Computed values

| formula | symmetry | case | functional | theoretical smallest direct gap [eV] | experiment |
|---|---|---|---|---|---|
| BaCd2P2 | P-3m1 | -0.8% biaxial strain in the (0001) plane | PBE | 0.777 | unstrained BaCd2P2 (P-3m1): band gap = 1.46 eV (powder, photoluminescence) |